DFT results

Compound & Symmetry & Functional & Remark & Result & measured \\
\hline
orthorhombic titanium tin sulfide TiSnS$_{4}$ & Imma & PET-OMat-S (machine-learned potential) & - & polycrystalline shear modulus in the Voigt-Reuss-Hill approximation 25.43 GPa; E$_{Hill}$ 63.01 GPa & - \\
tetragonal calcium beryllium zinc germanide CaBeZnGe$_{2}$ & P4/nmm & PET-MAD-S 1.6 (machine-learned potential) & - & polycrystalline shear modulus in the Voigt-Reuss-Hill approximation 40.56 GPa; E$_{Hill}$ 101.7 GPa; single-crystal elastic constant C11 114.7 GPa; single-crystal elastic constant C12 48.73 GPa; single-crystal elastic constant C13 36.29 GPa; single-crystal elastic constant C33 147.0 GPa & - \\
Ag2ZnSnO4 & C2/m & GGA-PBE & - & polycrystalline shear modulus in the Voigt-Reuss-Hill approximation 31.93 GPa; E$_{Hill}$ 87.28 GPa; VRH Poisson's ratio 0.367; v$_{L}$ (polycrystal) 4.710 km/s; transverse sound velocity v$_{t}$ of the polycrystalline aggregate 2.161 km/s & - \\
BaCaPb₂Ti₄O₁₂ & Amm2, #38 & GGA-PBE & - & polycrystalline shear modulus in the Voigt-Reuss-Hill approximation 41.76 GPa; E$_{Hill}$ 103.6 GPa; maximum zone-centre vibrational frequency of the computational cell 793.0 cm^-1; enthalpy of mixing ΔH$_{mix}$ from the Pmm2 end members BaPbTi$_{2}$O$_{6}$ and CaPbTi$_{2}$O$_{6}$ -0.984 meV per atom; VRH Poisson's ratio 0.240; v$_{L}$ (polycrystal) 4.560 km/s & - \\
triclinic TeSe$_{8}$ & P1 & SevenNet-l3i5+D3(BJ) (machine-learned potential) & doubtful: it relaxed to a cell whose proportions differ from the given one's by over 8% & polycrystalline shear modulus in the Voigt-Reuss-Hill approximation 9.99 GPa; E$_{Hill}$ 27.00 GPa; maximum zone-centre vibrational frequency of the computational cell 226.9 cm^-1; mixing energy relative to Te and Se in the P3121 structure -8.005 meV per atom; VRH Poisson's ratio 0.351; v$_{L}$ (polycrystal) 2.842 km/s & - \\
monoclinic W$_{3}$Ge$_{2}$Si$_{4}$ & C2/m & PET-MAD-S 1.6 (machine-learned potential) & - & polycrystalline shear modulus in the Voigt-Reuss-Hill approximation 158.7 GPa; E$_{Hill}$ 372.3 GPa & - \\
trigonal intermetallic CoCu & P$\bar{3}$m1 & MEAM (force field) & - & polycrystalline shear modulus in the Voigt-Reuss-Hill approximation 65.36 GPa; E$_{Hill}$ 174.6 GPa; single-crystal elastic constant C11 285.4 GPa; single-crystal elastic constant C12 135.8 GPa; single-crystal elastic constant C13 119.8 GPa; single-crystal elastic constant C33 271.0 GPa & - \\
orthorhombic ordered GeS$_{0.5}$Se$_{0.5}$ & Pmn2$_{1}$ & optB88-vdW & - & polycrystalline shear modulus in the Voigt-Reuss-Hill approximation 17.08 GPa; E$_{Hill}$ 42.58 GPa; VRH Poisson's ratio 0.246 & - \\
trigonal magnesium cadmium zinc telluride MgCdZnTe$_{3}$ & P3m1 & MACE-MPA-0 (machine-learned potential) & - & polycrystalline shear modulus in the Voigt-Reuss-Hill approximation 14.06 GPa; E$_{Hill}$ 37.48 GPa; single-crystal elastic constant C11 59.40 GPa; single-crystal elastic constant C12 28.00 GPa; single-crystal elastic constant C13 22.92 GPa; single-crystal elastic constant C33 68.93 GPa & - \\
triclinic ZnLiPTe$_{3}$Se & P1 & PET-OMAD-S (machine-learned potential) & - & polycrystalline shear modulus in the Voigt-Reuss-Hill approximation 9.43 GPa; E$_{Hill}$ 24.41 GPa; maximum zone-centre vibrational frequency of the computational cell 386.8 cm^-1; VRH Poisson's ratio 0.294; v$_{L}$ (polycrystal) 2.620 km/s; transverse sound velocity v$_{t}$ of the polycrystalline aggregate 1.415 km/s & - \\
InScZnO4 & R3m & MACE-MPA-0 (machine-learned potential) & - & polycrystalline shear modulus in the Voigt-Reuss-Hill approximation 50.08 GPa; E$_{Hill}$ 133.7 GPa; single-crystal elastic constant C11 218.6 GPa; single-crystal elastic constant C12 130.9 GPa; single-crystal elastic constant C13 79.54 GPa; single-crystal elastic constant C33 204.5 GPa & - \\
triclinic Sr$_{5}$Sb$_{2}$PO$_{12}$ & P$\bar{1}$ & SevenNet-0 (machine-learned potential) & - & polycrystalline shear modulus in the Voigt-Reuss-Hill approximation 50.18 GPa; E$_{Hill}$ 130.3 GPa; maximum zone-centre vibrational frequency of the computational cell 754.6 cm^-1; VRH Poisson's ratio 0.299; v$_{L}$ (polycrystal) 5.674 km/s; transverse sound velocity v$_{t}$ of the polycrystalline aggregate 3.039 km/s & - \\
orthorhombic cesium silver gold oxide Cs$_{4}$AgAu$_{3}$O$_{4}$ & Fmm2 & GGA-PBEsol & - & polycrystalline shear modulus in the Voigt-Reuss-Hill approximation 9.67 GPa; E$_{Hill}$ 25.79 GPa; maximum zone-centre vibrational frequency of the computational cell 539.4 cm^-1; enthalpy of mixing ΔH$_{mix}$ from the I4/mmm end members CsAuO and CsAgO -4.019 meV per atom; VRH Poisson's ratio 0.333; v$_{L}$ (polycrystal) 2.375 km/s & - \\
orthorhombic lithium silver chloride LiAgCl$_{2}$ & Pmmn & PET-MAD-S 1.6 (machine-learned potential) & - & polycrystalline shear modulus in the Voigt-Reuss-Hill approximation 14.15 GPa; E$_{Hill}$ 37.85 GPa; maximum zone-centre vibrational frequency of the computational cell 275.0 cm^-1; VRH Poisson's ratio 0.338; v$_{L}$ (polycrystal) 3.812 km/s; transverse sound velocity v$_{t}$ of the polycrystalline aggregate 1.887 km/s & - \\
rocksalt SnS & Fm$\bar{3}$m & DFT-LDA & - & polycrystalline shear modulus in the Voigt-Reuss-Hill approximation 34.11 GPa; E$_{Hill}$ 87.67 GPa; single-crystal elastic constant C11 167.0 GPa; single-crystal elastic constant C12 18.41 GPa; single-crystal elastic constant C44 19.03 GPa; VRH Poisson's ratio 0.285 & SnS (Pnma): shear modulus 23.1 GPa (at room temperature, from the speeds of sound, on a sintered polycrystal), Young's modulus 39.6 GPa (ultrasonic pulse echo), Poisson's ratio 0.37 (ultrasonic pulse echo) \\
monoclinic indium aluminum gallium arsenide In$_{2}$Al$_{3}$Ga$_{3}$As$_{8}$ & C2 & PET-OMat-S (machine-learned potential) & - & polycrystalline shear modulus in the Voigt-Reuss-Hill approximation 33.68 GPa; E$_{Hill}$ 84.87 GPa; maximum zone-centre vibrational frequency of the computational cell 340.4 cm^-1; enthalpy of mixing ΔH$_{mix}$ from the Amm2 end members InGa$_{3}$As$_{4}$ and InAl$_{3}$As$_{4}$ 1.029 meV per atom; VRH Poisson's ratio 0.260; estimated Vickers hardness (empirical correlation) 5.086 GPa & - \\